Computed values

r2SCAN gives trigonal In$_{2}$NP (P3m1) a mass density of 5.607 g/cm3, a mean nearest-neighbour (NN) spacing of 2.295 angstrom, a lattice constant a of 3.855 angstrom, a c-axis length of 12.64 angstrom and a d$_{avg}$ (P site to first-shell neighbours) of 3.222 angstrom.
r2SCAN-L gives monoclinic Cu$_{3}$AsS$_{4}$ (Pm) a calculated E$_{gap}$ of 0.00 eV. Experiment gives Cu3AsS4 (Pmn21) a band gap of 1.24 eV.